First-principles data

AlScP$_{2}$ (P3m1, no. 156) was studied in DFT-HSE06, where its computed smallest direct gap equals 2.710 eV. Within WC, BiCoZr (F$\bar{4}$3m, no. 216) ([110] axis strained uniaxially by +0.75%) is found to have a computed smallest direct gap of 1.715 eV. Within HSE06@PBE, rosiaite-type CaSb$_{2}$O$_{6}$ is found to have a computed smallest direct gap of 4.680 eV. Cs$_{6}$OCl$_{4}$ (R$\bar{3}$c, no. 167) ([11$\bar{2}$0] axis strained uniaxially by +0.8%) was studied in DFT-PBEsol, where its computed smallest direct gap equals 2.251 eV. NbTaLiNaO$_{6}$ (R3, no. 146) was studied in PBE0, where its computed smallest direct gap equals 5.492 eV. Within HSE06@PBE, kyanite (Al$_{2}$SiO$_{5}$) is found to have a computed smallest direct gap of 7.852 eV. When Al2SiO5 (P-1) is measured, the band gap is 9.4 eV (kyanite, 300 K, normal-incidence specular reflectance). Within rev-vdW-DF2, 2H-MoTe$_{2}$ (biaxially strained by +1.5% in the (0001) plane, cell otherwise fixed) is found to have a computed smallest direct gap of 0.922 eV. When MoTe2 (P63/mmc) is measured, the smallest direct gap is 1.06 eV (roughly, as the A exciton's energy, at an unstated temperature, by spectroscopic ellipsometry, on exfoliated multilayer flakes). WZrO$_{5}$ (I4mm, no. 107) was studied in HSE06@PBE, where its computed smallest direct gap equals 3.169 eV. NaLiNb2O6 (R3) (-2.4% uniaxial strain along [0001]) was studied in HSE06@PBE, where its computed smallest direct gap equals 5.229 eV. Within HSE06@PBE, ZrS$_{2}$ (P2$_{1}$/c, no. 14) ([001] axis strained uniaxially by +0.75%) is found to have a computed smallest direct gap of 1.908 eV. cubic perovskite YAlO3 (Pm-3m) was studied in SCAN, where its computed smallest direct gap equals 3.989 eV. Within r²SCAN+D3(BJ), MgSn$_{5}$O$_{6}$ (P4mm, no. 99) is found to have a computed smallest direct gap of 1.650 eV.